DFT results

With DFT (r2SCAN), we obtain for LuLiCs2Sb2 (space group P-4m2, #115) a magnetic moment of 0.0 μB/atom.

In the lab, HfSiO4 (I41/amd) shows a static permittivity of 9.71 (powder, LCR meter at 1 MHz). With DFT (r2SCAN), we obtain for zircon-type hafnium silicate an ε(0) of 12.

With DFT (r2SCAN), we obtain for LiCu2AuF8 (space group P-1) (metal: Li) an onset voltage of reduction relative to lithium of 4.62 V, a gravimetric lithium storage capacity in the initial reduction step of 166 mAh/g, an oxidative decomposition voltage relative to lithium metal of 5.53 V and a theoretical Li capacity of the first oxidation plateau of 33 mAh/g.

Calculations on Fe2MnCa2O8 (space group C2, #5) with r²SCAN+U yield an atomic volume of 12 Å³ per atom.

Calculations on ZrBeN2 (space group P21/c, #14) with DFT (PBE) yield an atomic volume of 12 Å³ per atom.

Calculations on yellow indium(III) iodide with r²SCAN+rVV10 yield an atomic volume of 43 Å³ per atom.

With DFT (r2SCAN), we obtain for BeIr3GdB (space group P63/mmc, #194) a magnetic moment of 1.2 μB/atom.

With DFT (PBE), we obtain for SmCrO4 (space group I41/amd) (remark: 4f moments left out) a site magnetic moment (max.) of 0.74 μ_B, a μ_0M of 0.14 T, an unsigned degree of spin polarisation at E_F of 100 % and a min(E_non-FM) − E_FM of 9 meV per magnetic atom.